Simulation summary

1. zinc-blende Si0.5Ge0.5, +1.5% strain applied along the [110] axis: r2SCAN lowest optical phonon at the zone centre (negative if imaginary) 407.7 cm⁻¹
2. C4N6 [Cmce], at 2 GPa: HSE06+D3(BJ) volume 12.3 Å³ per atom [experiment: C4N6 (Cmce) at ambient pressure: volume 14.21 Å³/atom (150 K, diffraction)]
3. CsLiAg2Te2 [P-3m1]: r²SCAN+D3(BJ) volume 28.8 Å³ per atom
4. CsCl-type iron monoaluminide: r2SCAN volume 11.6 Å³ per atom [experiment: volume 12.32 Å³/atom (diffraction)]
5. Ga3AlSbAs3 [No. 6]: HISS volume 23.9 Å³ per atom
6. CsK2Tl3I6 [Cm]: r2SCAN highest zone-centre vibration of the computed cell 102.1 cm⁻¹, energy of mixing from KTlI2 and CsTlI2 in the R3m structure 3.618 meV/atom
7. Zr2VC [No. 187], constrained to the Zr2TiC lattice: r2SCAN mean distance to the nearest neighbour 2.416 Å, mean distance from the V site to its 3 nearest neighbours 2.087 Å
8. CsCl-type PdCu, at a pressure of 4 GPa: MEAM (force field) volume 12.4 Å³ per atom [experiment: PdCu (Pm-3m) at ambient pressure: volume 13.34 Å³/atom (diffraction)]
9. barium sulfite [No. 11], constrained to the BaSeO3 lattice: HSE06+BSE binding energy of the lowest direct exciton 1.388 eV, energy of the lowest bright exciton 4.548 eV, refractive index at 589 nm with excitons 1.811
10. Cu3PdNi4 [No. 166]: MACE-MPA-0 (machine-learned potential) bulk modulus 164 GPa
11. Ru2Pt [No. 139]: r²SCAN+rVV10 resistivity times mean free path, ρλ (in the basal plane) 4.382 10⁻¹⁶ Ω m², resistivity times mean free path, ρλ (along c) 10.10 10⁻¹⁶ Ω m²
12. KAsS2 [P-3m1]: PBEsol bulk modulus 50 GPa